| compound | symmetry | system | theory | remark | ΔH$_{f}$ [eV atom⁻¹] | experimental value |
|---|---|---|---|---|---|---|
| Mn6FePtN2 | P4/mmm | - | PET-OMat-S (machine-learned potential) | - | -0.28 | - |
| Al8P7Sb | R3m | - | LDA | - | -0.55 | - |
| Ge$_{3}$SeTe$_{2}$ | C2/m | - | r2SCAN | - | -0.03 | - |
| InSi$_{2}$SbO$_{8}$ | I$\bar{4}$m2 | - | PBEsol | - | -2.07 | - |
| SnWO$_{5}$ | Pmc2$_{1}$ | - | r2SCAN | doubtful: it includes the strain energy of another functional's geometry | -1.89 | - |
| MoTiN$_{2}$ | P4/mmm | - | rev-vdW-DF2 | - | -1.14 | - |
| W$_{2}$V$_{2}$S$_{3}$Se$_{5}$ | Pm | - | PBE | doubtful: it includes the strain energy of another functional's geometry | -0.71 | - |
| In$_{2}$GaPAs$_{2}$ | Imm2 | - | PET-OMat-S (machine-learned potential) | - | -0.26 | - |
| Ba$_{2}$PbZr$_{3}$O$_{9}$ | P4/mmm | - | SevenNet-0 (machine-learned potential) | - | -2.98 | - |
| TaMoSe$_{3}$S | P3m1 | - | PET-OMat-S (machine-learned potential) | doubtful: it includes the strain energy of another functional's geometry | -0.74 | - |
| EuPdCdIn | F$\bar{4}$3m | - | PBEsol | - | -0.39 | - |
| Cs2K3CuO2Te | P-4m2 | - | PBEsol | - | -1.06 | - |
| NiCu$_{8}$Al$_{3}$ | I$\bar{4}$m2 | - | r2SCAN | doubtful: it includes the strain energy of another functional's geometry | -0.23 | - |
| CdSn$_{2}$ZnO$_{4}$ | P4mm | - | LDA | doubtful: it includes the strain energy of another functional's geometry | -1.12 | - |
| RuCo$_{3}$PdSi$_{10}$ | Imm2 | - | LDA | doubtful: it includes the strain energy of another functional's geometry | -0.49 | - |
| Zr2CTe | P63/mmc | - | PBEsol | - | -1.02 | - |
| TiMg | P4/mmm | - | PET-OMat-S (machine-learned potential) | - | 0.19 | - |
| RbLiTa$_{2}$O$_{6}$ | Amm2 | - | MACE-MPA-0+D3(BJ) (machine-learned potential) | - | -2.79 | - |
| In$_{5}$GaSbAs$_{5}$ | Cm | - | PBEsol | - | -0.16 | - |
| InGaPAs | R3m | - | PET-MAD-S 1.6 (machine-learned potential) | - | -0.41 | - |
| Co3Au3Sn2 | R3m | - | MACE-MPA-0 (machine-learned potential) | - | 0.15 | - |
| Sc3Al2InN6 | P1 | P1 order | PBEsol | - | -1.37 | - |
| tin disulfide (SnS$_{2}$) | I$\bar{4}$2d | - | PBE+D3 | - | -0.33 | SnS2 (P-3m1): formation enthalpy = -153 kJ/mol |
| TaNbRu$_{2}$ | P4/mmm | - | PET-OMat-S (machine-learned potential) | - | -0.26 | - |
| NbRuCo | Imma | - | AM05 | doubtful: it includes the strain energy of another functional's geometry | -0.12 | - |
| In2Sc3N5 | C2/m | - | PBEsol | - | -1.15 | - |
| GdIr2Si | Pnma | - | PBE+U | - | -0.82 | - |
| HfZr$_{4}$C$_{2}$O$_{3}$ | R$\bar{3}$m | - | SevenNet-0 (machine-learned potential) | - | -1.86 | - |
| Pb$_{3}$C$_{2}$Ge | Imm2 | - | PBEsol | - | 1.13 | - |
| CoZnCr4O8 | F-43m | - | PBE+U | - | -2.20 | - |
| GaCrP | P$\bar{6}$2m | - | LAK | doubtful: it includes the strain energy of another functional's geometry | 0.21 | - |
| InBC | P$\bar{6}$m2 | - | PBE | - | 0.43 | - |